Computed values

Q: What does Boltzmann equation in r2SCAN give for 2H-AlCuO2 (temperature: 300)?
A: The average lattice thermal conductivity at 300 K (r2SCAN) is 63.7 W/(m·K), the lowest directional κL at 300 K (r2SCAN, phonon BTE) is 55.66 W/(m·K), the ratio of κL in the most conductive direction to that in the least conductive at 300 K (Boltzmann transport, r²SCAN) is 1.43, the mean ratio of phonon line width to phonon frequency at 300 K (DFT-BTE, r2SCAN) is 1.32 % and the off-diagonal fraction κOD/κL at 300 K (BTE, r2SCAN) is 0.34 %.
In the lab, AlCuO2 (delafossite, R-3m) shows a thermal conductivity of 3.5 W/(m K) (298 K).

Task: estimate the Boltzmann equation in r2SCAN result for InLiP2Zn (space group P-4m2) (temperature: 300).
Answer: average lattice thermal conductivity at 300 K (r2SCAN) 8.9 W/(m·K), lowest directional κL at 300 K (r2SCAN, phonon BTE) 6.86 W/(m·K), ratio of κL in the most conductive direction to that in the least conductive at 300 K (Boltzmann transport, r²SCAN) 1.45, mean ratio of phonon line width to phonon frequency at 300 K (DFT-BTE, r2SCAN) 2.15 % and off-diagonal fraction κOD/κL at 300 K (BTE, r2SCAN) 1.27 %

Task: estimate the Boltzmann equation in r2SCAN result for MgNO5Si2Y (space group C2) (temperature: 300).
Answer: average lattice thermal conductivity at 300 K (r2SCAN) 8.9 W/(m·K), lowest directional κL at 300 K (r2SCAN, phonon BTE) 7.70 W/(m·K), ratio of κL in the most conductive direction to that in the least conductive at 300 K (Boltzmann transport, r²SCAN) 1.35, mean ratio of phonon line width to phonon frequency at 300 K (DFT-BTE, r2SCAN) 1.04 % and off-diagonal fraction κOD/κL at 300 K (BTE, r2SCAN) 5.38 %

Task: estimate the Boltzmann equation in r2SCAN result for Be2GeO4 (space group Pnma) (temperature: 300).
Answer: average lattice thermal conductivity at 300 K (r2SCAN) 44.6 W/(m·K), lowest directional κL at 300 K (r2SCAN, phonon BTE) 35.85 W/(m·K), ratio of κL in the most conductive direction to that in the least conductive at 300 K (Boltzmann transport, r²SCAN) 1.50, mean ratio of phonon line width to phonon frequency at 300 K (DFT-BTE, r2SCAN) 0.47 % and off-diagonal fraction κOD/κL at 300 K (BTE, r2SCAN) 0.72 %

Q: What does Boltzmann equation in r2SCAN give for AlGa2N3 (space group P3m1) (temperature: 300)?
A: The average lattice thermal conductivity at 300 K (r2SCAN) is 127.3 W/(m·K) and the mean ratio of phonon line width to phonon frequency at 300 K (DFT-BTE, r2SCAN) is 0.18 %.

Q: What does Boltzmann equation in r2SCAN give for AlCaF6Li (LiCAF) (temperature: 300)?
A: The average lattice thermal conductivity at 300 K (r2SCAN) is 4.6 W/(m·K), the lowest directional κL at 300 K (r2SCAN, phonon BTE) is 4.53 W/(m·K), the ratio of κL in the most conductive direction to that in the least conductive at 300 K (Boltzmann transport, r²SCAN) is 1.08, the mean ratio of phonon line width to phonon frequency at 300 K (DFT-BTE, r2SCAN) is 3.70 % and the off-diagonal fraction κOD/κL at 300 K (BTE, r2SCAN) is 14.00 %.
Measurements on it find a thermal conductivity of 5.5 W/(m K) (single crystal).

Q: What does Boltzmann equation in r2SCAN give for CdZnTeS (space group R3m) (temperature: 300)?
A: The average lattice thermal conductivity at 300 K (r2SCAN) is 10.3 W/(m·K), the lowest directional κL at 300 K (r2SCAN, phonon BTE) is 8.31 W/(m·K), the ratio of κL in the most conductive direction to that in the least conductive at 300 K (Boltzmann transport, r²SCAN) is 1.36, the mean ratio of phonon line width to phonon frequency at 300 K (DFT-BTE, r2SCAN) is 1.07 % and the off-diagonal fraction κOD/κL at 300 K (BTE, r2SCAN) is 0.64 %.

Q: What does Boltzmann equation in r2SCAN give for Ge2O6Sn (space group P-31m) (temperature: 300)?
A: The average lattice thermal conductivity at 300 K (r2SCAN) is 30.5 W/(m·K), the lowest directional κL at 300 K (r2SCAN, phonon BTE) is 30.31 W/(m·K), the ratio of κL in the most conductive direction to that in the least conductive at 300 K (Boltzmann transport, r²SCAN) is 1.02, the mean ratio of phonon line width to phonon frequency at 300 K (DFT-BTE, r2SCAN) is 0.84 % and the off-diagonal fraction κOD/κL at 300 K (BTE, r2SCAN) is 1.06 %.

Task: estimate the Boltzmann equation in r2SCAN result for BBeOsY (space group Pna21) (temperature: 300).
Answer: average lattice thermal conductivity at 300 K (r2SCAN) 16.7 W/(m·K), lowest directional κL at 300 K (r2SCAN, phonon BTE) 14.87 W/(m·K), ratio of κL in the most conductive direction to that in the least conductive at 300 K (Boltzmann transport, r²SCAN) 1.23, mean ratio of phonon line width to phonon frequency at 300 K (DFT-BTE, r2SCAN) 0.52 % and off-diagonal fraction κOD/κL at 300 K (BTE, r2SCAN) 0.53 %

Q: What does Boltzmann equation in r2SCAN give for As4CdGa2Ge (space group I-42m) (temperature: 300)?
A: The average lattice thermal conductivity at 300 K (r2SCAN) is 13.0 W/(m·K), the lowest directional κL at 300 K (r2SCAN, phonon BTE) is 12.70 W/(m·K), the ratio of κL in the most conductive direction to that in the least conductive at 300 K (Boltzmann transport, r²SCAN) is 1.03, the mean ratio of phonon line width to phonon frequency at 300 K (DFT-BTE, r2SCAN) is 0.81 % and the off-diagonal fraction κOD/κL at 300 K (BTE, r2SCAN) is 0.92 %.

Q: What does Boltzmann equation in r2SCAN give for HfSiO4 (space group I41/amd) (temperature: 300)?
A: The average lattice thermal conductivity at 300 K (r2SCAN) is 19.7 W/(m·K), the lowest directional κL at 300 K (r2SCAN, phonon BTE) is 18.76 W/(m·K), the ratio of κL in the most conductive direction to that in the least conductive at 300 K (Boltzmann transport, r²SCAN) is 1.15, the mean ratio of phonon line width to phonon frequency at 300 K (DFT-BTE, r2SCAN) is 1.00 % and the off-diagonal fraction κOD/κL at 300 K (BTE, r2SCAN) is 1.67 %.
In the lab, HfSiO4 (I41/amd) shows a thermal conductivity of 11 W/(m K) (polycrystal, 295 K).

Task: estimate the Boltzmann equation in r2SCAN result for ordered Zr0.5Ti0.5RuRhAl (space group P-4m2) (temperature: 300) (remark: without scattering by electrons).
Answer: average lattice thermal conductivity at 300 K (r2SCAN) 20.3 W/(m·K), lowest directional κL at 300 K (r2SCAN, phonon BTE) 20.19 W/(m·K) and ratio of κL in the most conductive direction to that in the least conductive at 300 K (Boltzmann transport, r²SCAN) 1.02